HSE12s gives a (110) slab of Ba3Ge4Zn2 (about 8 Å thick (on the ordered crystal's own axes)) (remark: doubtful: this k-mesh is coarse for a metal) a workfunction of 3.01 eV.
HSE06 hybrid DFT gives Co3Hf2Si4 (space group P2_1/c) a theoretical bandgap of 0.00 eV.
r2SCAN meta-GGA predicts that the (010) surface of InGa2N2As (space group Imm2) (3.6 Å film) has an electronic density of states near the Fermi level (within about 0.2 eV) of 0.167 states/eV per atom.
BLYP predicts that a substitutional Ti dopant (site 2 of 2) in 4H-Ge (space group P6_3/mmc) (1 in 32) (remark: doubtful: it includes the strain energy of another functional's geometry) has a substitutional energy of 0.83 eV.
HISS gives neutral P on the Mn site in MnPPd (space group P31m) (27-atom cell) an electronic density of states near the Fermi level (within about 0.4 eV) of 0.279 states/eV per atom, a spin polarization ratio near the Fermi energy of 10.78 %, a total magnetization of the cell of 28.3 Bohr magnetons and a maximum spin magnetic moment on a single atom of 3.970 Bohr magnetons.
DFT (PBEsol) gives a neutral missing O atom in BaFeIO6 (space group P312) (27-atom cell, from the pure elements) (remark: not the ground state) an E_f of 1.62 eV.
optB88-vdW predicts that YCuIn (space group P-62m) (remark: doubtful: it includes the strain energy of another functional's geometry) has an enthalpy of formation of -0.44 eV/atom.
LAK gives AlO3Si (space group P-31m) an average volume per atom of 11.4 Å3/atom.
BEEF-vdW predicts that the (100) Mg5Zn4 surface (space group I4/mmm) (13.1 Å film) has an electronic density of states near the Fermi level (within about 0.2 eV) of 0.413 states/eV per atom.
rMS-RPBEl predicts that the (010) Al2Ga3NP4 surface (space group Cm) (3.7 Å film) has an EA of 3.31 eV.
vdW-DF3-opt2 predicts that the (010) anti-PbCl2-type Rb2Te surface (8.2 Å film) has an EA of 2.36 eV. Experimentally, Rb2Te (phase not stated) has an electron affinity of 0.5 eV.
optB88-vdW predicts that a Si dopant on a Ge site in AuCuGe2Sr (space group I-4m2) (1 in 10) has an electronic density of states near the Fermi level (within about 0.4 eV) of 0.323 states/eV per atom.
SG4 gives Ti3VC2N2 (space group P4/mmm) an electronic density of states near the Fermi level (within about 0.4 eV) of 0.438 states/eV per atom.
DFT-LDA predicts that the (11-20) CaSn2Te3 surface (space group P-3m1) (11.1 Å film) has an EA of 4.13 eV.
DFT (PBEsol) gives the (100) IrSn4 surface (space group P4/nbm) (6.3 Å film) a theoretical bandgap of 0.00 eV. Measurements on bulk IrSn4 (I41/acd) find a band gap of 0 eV (a metal, no gap).
DFT (PBEsol) predicts that an Al dopant on a Pt site in CoFe2Pt (space group P-6m2) (11.1% Al) has a length of lattice vector a of 2.624 Å, a unit-cell edge length c of 8.216 Å, an average nearest-neighbor distance at the 12-coordinate dopant site of 2.632 Å and a volumetric strain based on volume per atom of -0.769 %.
r2SCAN meta-GGA gives AgBa2CIr (space group P4/mmm) an electronic density of states near the Fermi level (within about 0.4 eV) of 0.427 states/eV per atom.
HSE06 hybrid DFT gives a neutral missing Ir atom (site 1 of 2) in BaIr (space group P6_3/mmc) (32-atom cell, Ir-rich) (remark: doubtful: it includes the strain energy of another functional's geometry) an E_f of 1.04 eV.
r2SCAN meta-GGA predicts that the (110) surface of MnRhCoGa (space group F-43m) (8.2 Å film) has an E_surf of 1.95 J m-2.
HSE06 hybrid DFT gives GaAl3As3Bi (space group R3m) a K0 of 65 GPa.
r2SCAN meta-GGA gives an In dopant on a Nb site (site 1 of 2) in monoclinic C5Nb6 (space group C2/m) (1 in 18) a length of lattice vector a of 5.498 Å, a b of 9.510 Å, a unit-cell edge length c of 5.491 Å, an average nearest-neighbor distance at the 5-coordinate dopant site of 2.384 Å and a volumetric strain based on volume per atom of 0.857 %.
r2SCAN meta-GGA gives Ni substituting for Al (4-fold site) in theta-Al2O3 (space group C2/m) (1 in 16) a theoretical energy gap between occupied and unoccupied states of 1.333 eV.
DFT (PBEsol) gives Se substituting for Cd in chalcopyrite CdSiAs2 (space group I-42d) (1 in 10) a substitutional energy of 1.61 eV.
HSE06 hybrid DFT predicts that a Ba dopant on a La site in Ge2LaRu2Sr (space group P4mm) (1 in 4) has an electronic density of states near the Fermi level (within about 0.4 eV) of 0.448 states/eV per atom.
vdW-DF3-opt2 predicts that an Al dopant on a Ga site (site 1 of 2) in AgGa2Se4 (space group I-4) (1 in 10) (remark: doubtful: it includes the strain energy of another functional's geometry) has a substitutional energy of -0.71 eV.
optPBE-vdW predicts that a (100) slab of IrZn8 (about 8 Å thick ({110} on the underlying cubic axes), with Cd for the outermost Zn) has a workfunction of 4.18 eV.
DFT-LDA predicts that a (001) slab of BaCuSe2 (about 9 Å thick (on the ordered crystal's own axes)) has a workfunction of 5.06 eV.
PET-OMAD-S (machine-learned potential) gives the (100) F3InTl surface (space group I4/mmm) (6.5 Å film) an E_surf of 0.29 J m-2.
DFT (PBEsol) predicts that FeNiPt2 (space group C2/m) has a polycrystalline longitudinal sound velocity of 4.910 km/s, a transverse elastic wave velocity in the polycrystal of 2.580 km/s and an elastic Debye temperature θD of 363.4 K.
PET-OMat-S (machine-learned potential) predicts that the (100) Au2Cu5Pd4 surface (space group C2/m) (12.8 Å film) has an E_surf of 1.51 J m-2.
r2SCAN meta-GGA predicts that a Bi dopant on a Ti site (7-fold site) in Se4Ti5 (space group I4/m) (6.67% Bi) has an electronic density of states near the Fermi level (within about 0.4 eV) of 0.680 states/eV per atom.
HSE06 hybrid DFT predicts that neutral Ir on the vanadium site (site 1 of 3) in IrV7 (space group I4/mmm) (32-atom cell) has an electronic density of states near the Fermi level (within about 0.4 eV) of 0.615 states/eV per atom.